DFT results

1. CsK2Na2H5 [C2/m, No. 12]: PBEsol ΔHf -0.2 eV atom⁻¹
2. ordered ZnS0.4Te0.6 [R3m, No. 160]: PET-OMat-S (machine-learned potential) G_Hill 23.54 GPa, Hill Young's modulus EH 60.94 GPa, elastic stiffness coefficient c11 85.91 GPa, elastic stiffness coefficient c12 33.79 GPa, elastic stiffness coefficient c13 26.82 GPa, elastic stiffness coefficient c33 98.13 GPa
3. CdHgTeSe [Cm, No. 8]: HSE06 ΔHf -0.5 eV atom⁻¹
4. IrSF [P3m1, No. 156]: SevenNet-l3i5+D3(BJ) (machine-learned potential) bulk elastic modulus 53 GPa
5. LaFe2C2 [I4/mmm, No. 139], biaxially strained by +4.5% in the (001) plane: PBEsol electronic density of states near the Fermi level (within about 0.2 eV) 0.528 states/eV per atom, strain energy Es 41.41 meV/atom, average in-plane stress (σxx + σyy)/2 (tensile > 0) 13.27 GPa
6. K4OBrI [I4mm]: LDA (remark: doubtful) direction-averaged optical dielectric constant 2.968, static refractive index n(0) averaged over directions 1.723
7. PbSnTeSe [P21/m, No. 11]: r2SCAN wavenumber of the lowest-lying optical phonon at the Brillouin zone centre (negative if imaginary) -31.10 1/cm
8. Cd2Nb2S7 [C2/m, No. 12]: PBEsol vt (polycrystal) 1.516 km/s, Debye temperature ΘD from the average sound velocity 171.9 K
9. Sr2ZnO2ClBr [I4mm]: HSE06+BSE lowest direct exciton binding energy 0.612 eV, real part of the complex refractive index at 589 nm with excitonic effects 1.985
10. La2Ir2Zn [Immm]: PET-OMat-S (machine-learned potential) atomic volume 22 Å^3/atom
11. Rb2HfCl4Br2 [I4/mmm, No. 139]: r2SCAN (remark: without LO-TO splitting) highest phonon wavenumber at q = 0 (without LO–TO splitting) 315 1/cm
12. Co3Ge [I4/mmm, No. 139]: r²SCAN+rVV10 atomic volume 11 Å^3/atom
13. Al2B3P4Sb [R3m, No. 160]: r2SCAN (remark: without LO-TO splitting) highest phonon wavenumber at q = 0 (without LO–TO splitting) 757 1/cm
14. ordered Mg0.2Zn0.8Te [I-4, No. 82]: LDA atomic volume 28 Å^3/atom
15. Nb2GaC MAX phase [P63/mmc, No. 194], biaxially strained by +2.4% in the (10-10) plane: CHGNet 0.3.0 (machine-learned potential) atomic volume 15 Å^3/atom
16. BaRu2SiP [I4mm]: PBEsol wavenumber of the lowest-lying optical phonon at the Brillouin zone centre (negative if imaginary) 100.3 1/cm, ab-plane electron-phonon resistivity at 300 K 23.05 μΩ cm, e-ph resistivity at 300 K (I ∥ c) 13.76 μΩ cm, dimensionless electron–phonon coupling λel-ph 0.239, electron mean free path at 300 K 10.94 nm
17. LiGaS2 [I-42d, No. 122]: GW (G0W0@HSE06) calculated minimum direct band gap 5.095 eV [experiment: LiGaS2 (orthorhombic Pna21): band gap 4.15 eV (single crystal, optical absorption)]
18. TiSn2S5Se [P3m1]: HSE06+D3(BJ) atomic volume 21 Å^3/atom
19. MnPtF6 [R-3, No. 148]: r2SCAN calculated energy gap 1.5 eV
20. TaZn2 [I4/mmm]: PET-OMAD-S (machine-learned potential) G_Hill 63.79 GPa, Hill Young's modulus EH 166.3 GPa, Poisson's ratio from the Hill-averaged bulk and shear moduli 0.304, longitudinal sound velocity vl (polycrystalline) 4.413 km/s, vt (polycrystal) 2.343 km/s, Debye temperature ΘD from the average sound velocity 317.2 K
21. CsKLiBi [R3m, No. 160]: HSE06 calculated energy gap 0.3 eV
22. Ta5NbN6 [P-6, No. 174]: PBEsol atomic volume 11 Å^3/atom
23. CaRu2GeAs [I4mm, No. 107], biaxially strained by +1% in the (100) plane: r²SCAN-L atomic volume 18 Å^3/atom
24. Cu2MnSiSe4 [I-42m]: M06-SX magnetization M 0.6 μB/atom